MACE-MPA-0 (machine-learned potential) predicts that LaB2C (space group R-3m) has a lowest zone-center optical phonon frequency (negative if imaginary) of 117.7 1/cm. G0W0+BSE gives HfO₂ (space group Pbcn) (uniaxially strained by -1.5% along [001]) a refractive index at 589 nm including excitonic effects of 2.143. In the lab, unstrained HfO2 (phase not stated) shows a refractive index of 1.95 (infrared). r²SCAN predicts that stannite-type Cu₂ZnGeSe₄ (biaxially strained by +2.25% in the (110) plane) has a V/N of 22.4 A^3/atom. Experimentally, unstrained Cu2ZnGeSe4 (I-42m) has a volume of 21.73 Å³/atom (diffraction). SevenNet-l3i5 (machine-learned potential) predicts that Ti3Si5C8 (space group P3m1) has a V/N of 11.5 A^3/atom.